Simulation summary

AlIn5N5As (space group P-6m2) by r2SCAN+rVV10 -> average DOS within approximately ±0.4 eV of the Fermi level 0.132 states/eV per atom
tetragonal Fe3N2 (space group I4/mmm), ferromagnetic configuration by MS-B86bl -> average DOS within approximately ±0.4 eV of the Fermi level 0.624 states/eV per atom, degree of spin polarisation around EF -22.16 %, maximum spin magnetic moment on a single atom 2.553 μ_B
Ni6CuAgGa4 (space group I4/mmm) by r2SCAN+rVV10 -> average DOS within approximately ±0.4 eV of the Fermi level 0.480 states/eV per atom
Ti6MnCo (space group Pmmm) by r²SCAN -> average DOS within approximately ±0.4 eV of the Fermi level 1.157 states/eV per atom, relative energy E_rel (reference: I4/mmm ordering) -2.818 meV atom⁻¹
orthorhombic HfGe (space group Pnma), keeping the HfSi lattice by GGA-PBEsol -> average DOS within approximately ±0.4 eV of the Fermi level 0.246 states/eV per atom, G_VRH 94.77 GPa, Young's modulus E in the Hill approximation 243.1 GPa, ν_VRH 0.283, longitudinal acoustic velocity (polycrystalline average) 5.003 km s⁻¹, transverse elastic wave velocity in the polycrystal 2.753 km s⁻¹
monoclinic PbAg2S3 (space group Cc) by r2SCAN+rVV10 -> average DOS within approximately ±0.4 eV of the Fermi level 0.272 states/eV per atom
TaWMoN3 (space group R3), -0.75% uniaxial strain along [0001] by r²SCAN -> average DOS within approximately ±0.4 eV of the Fermi level 0.408 states/eV per atom, energy relative to the unstrained structure 1.278 meV atom⁻¹, applied uniaxial stress (σ > 0 for tension) -5.129 GPa
VGeO4 (space group Cmmm) by SOGGA11 -> average DOS within approximately ±0.4 eV of the Fermi level 0.457 states/eV per atom, degree of spin polarisation around EF 71.67 %, maximum spin magnetic moment on a single atom 0.861 μ_B
ZrTaGaC (space group P3m1) by TM -> average DOS within approximately ±0.4 eV of the Fermi level 0.329 states/eV per atom
orthorhombic PdRhLa2B2N2 (space group C222) by HSE -> average DOS within approximately ±0.4 eV of the Fermi level 0.241 states/eV per atom
orthorhombic In5Ag8Ni (space group Amm2), (001) in-plane biaxial strain of -1.5% by SOGGA -> average DOS within approximately ±0.4 eV of the Fermi level 0.336 states/eV per atom
fct PtCo, spin spiral with a rotation angle of 120° by SOGGA -> average DOS within approximately ±0.4 eV of the Fermi level 1.809 states/eV per atom, maximum spin magnetic moment on a single atom 1.462 μ_B, energy relative to the state initialized with parallel spins 200.2 meV per Co atom [measured: PtCo (P4/mmm): ordered moment = 1.7 μB (for Co, on a powder)]
Sn2Ti2S3Te5 (space group P3m1) by r2SCAN+rVV10 -> average DOS within approximately ±0.4 eV of the Fermi level 0.535 states/eV per atom
rhombohedral ordered In0.5Ga0.5Se (space group R-3m) by HISS -> average DOS within approximately ±0.4 eV of the Fermi level 0.116 states/eV per atom
orthorhombic AlIr6Mg5 (space group Immm) by GGA-PBEsol -> average DOS within approximately ±0.4 eV of the Fermi level 0.706 states/eV per atom, G_VRH 79.25 GPa, Young's modulus E in the Hill approximation 205.2 GPa, ν_VRH 0.295, longitudinal acoustic velocity (polycrystalline average) 4.666 km s⁻¹, transverse elastic wave velocity in the polycrystal 2.517 km s⁻¹
orthorhombic In3Ag13 (space group Amm2), uniaxial strain ∥ [100]: +1% by r²SCAN -> average DOS within approximately ±0.4 eV of the Fermi level 0.282 states/eV per atom, energy relative to the unstrained structure 0.422 meV atom⁻¹, applied uniaxial stress (σ > 0 for tension) 0.400 GPa
hexagonal YSiGe (space group P-6m2), P-6m2 chemical order, 100% hetero-pairs by GGA-PBEsol -> average DOS within approximately ±0.4 eV of the Fermi level 0.542 states/eV per atom, largest normal-mode wavenumber at the simulation cell's Brillouin-zone center 304.3 cm^-1, relative energy E_rel (reference: P6/mmm ordering) 5.510 meV atom⁻¹
monoclinic Ru3NbO8 (space group C2/m), at 5 GPa by MS-PBEl -> average DOS within approximately ±0.4 eV of the Fermi level 0.617 states/eV per atom
Ag2ZnAlTe4 (space group C2) by HSE03 -> average DOS within approximately ±0.4 eV of the Fermi level 0.494 states/eV per atom
tetragonal CoFeRu4Sc6 (space group P4/mmm), uniaxial strain ∥ [100]: +3%, transverse dimensions constant by HSE -> average DOS within approximately ±0.4 eV of the Fermi level 0.435 states/eV per atom, degree of spin polarisation around EF -15.75 %, maximum spin magnetic moment on a single atom 3.105 μ_B
Ti3Re8Al (space group P3m1), on the lattice of Ti3Mn8Al by r²SCAN -> average DOS within approximately ±0.4 eV of the Fermi level 0.623 states/eV per atom
Cr2TaNbC4 (space group Cmmm) by optPBE-vdW -> average DOS within approximately ±0.4 eV of the Fermi level 0.565 states/eV per atom, degree of spin polarisation around EF 43.75 %, maximum spin magnetic moment on a single atom 2.127 μ_B
trigonal Ga5B3N7As (space group P3m1) by r²SCAN -> average DOS within approximately ±0.4 eV of the Fermi level 0.073 states/eV per atom
orthorhombic NbInBr5 (space group Imma) by vdW-DF-cx -> average DOS within approximately ±0.4 eV of the Fermi level 0.811 states/eV per atom